Simulation summary

1. TiMoSi₂ (Pmc2₁): PET-MAD-S 1.6 (machine-learned potential) formation energy -0.55 eV/atom
2. α-tungsten(VI) oxide (P4/nmm): PBEsol volume 13.9 Å³/atom; vs observed: volume 13.83 Å³/atom (diffraction)
3. In₂B₂N₃Sb (Cm): PBE mean distance from the Sb site to its 3 nearest neighbours 2.768 Å
4. HfNb₃N₄ (Imm2): r2SCAN volume 10.9 Å³/atom
5. AuAlF₄ (Cmmm), lattice parameters set to AgAlF₄ values: HSE06@PBE computed band gap 1.87 eV
6. Na2TaNbO6 (R-3): r2SCAN+rVV10 volume 11.7 Å³/atom
7. gadolinium oxyselenide (P3̄m1), +1.5% uniaxial deformation along [0001], cell otherwise fixed: PBEsol mean distance to the nearest neighbour 2.439 Å, shortest distance from O to its first shell of neighbours 2.300 Å, longest distance from O to its first shell of neighbours 2.314 Å
8. Ruddlesden–Popper Sr₃Ir₂O₇ (Ccce), uniaxially strained by -2% along [100]: PBEsol (remark: doubtful) density of states within about 0.4 eV of the Fermi level 0.509 states/eV per atom
9. Nb2SiN (P4/mmm): PET-OMAD-S (machine-learned potential) lowest optical phonon at the zone centre (negative if imaginary) -188.2 cm⁻¹
10. TaNb₂AsO₁₀ (Pm), under an applied pressure of 16 GPa: PBEsol computed smallest direct gap 1.054 eV
11. 1T-platinum diselenide, under an applied pressure of 2 GPa: TPSS density of states within about 0.2 eV of the Fermi level 0.231 states/eV per atom
12. HoMo₂Ni₁₀ (Immm): PBE volume 12.7 Å³/atom
13. magnesium orthosilicate (P3̄m1): r2SCAN+D3(BJ) lowest optical phonon at the zone centre (negative if imaginary) 152.8 cm⁻¹
14. Cr₂HfTiN₄ (P2/m), [100], [010] shear strain component = +3.6%: PET-OMat-S (machine-learned potential) energy relative to the unstrained cell 5.184 meV/atom, shear stress 4.698 GPa
15. MgZn2Se3 (Imm2), +1.5% uniaxial strain along [001]: PBEsol volume 23.7 Å³/atom
16. HfTiN2 (P4/mmm): PBEsol density of states within about 0.2 eV of the Fermi level 0.416 states/eV per atom, mean Fermi velocity 7.257 10⁵ m/s
17. CoNi₂Si₆ (Immm), (001) in-plane biaxial strain of +0.75%: GFN1-xTB (tight binding) volume 14.5 Å³/atom
18. VTaN₂ (P3̄m1): MACE-MPA-0 (machine-learned potential) (remark: without LO-TO splitting) highest zone-center phonon frequency 431 cm-1
19. fcc elemental silver: PBE bulk modulus 93 GPa; vs observed: bulk modulus 100.7 GPa (fcc)
20. In₃NPAs (P3m1): PBEsol formation energy 0.04 eV/atom
21. germanium monoselenide, 2D form, isotropic in-plane strain of +0.8%: HSE06@PBE ionization energy 4.54 eV
22. ZrPtS₂Se₂ (C2/m): PBE+D3(BJ) lattice constant a 12.26 Å, lattice constant b 3.681 Å, lattice constant c 5.945 Å, density 6.722 g/cm³, mean distance to the nearest neighbour 2.493 Å, β of the conventional cell 110.6 °
23. CoNi₅Cu₂Al₈ (Cmmm): PBE volume 12.3 Å³/atom
24. SnSi2 (P-3m1), on the lattice of GeSi2: PBEsol mean distance to the nearest neighbour 2.320 Å, mean distance from the Sn site to its 4 nearest neighbours 2.435 Å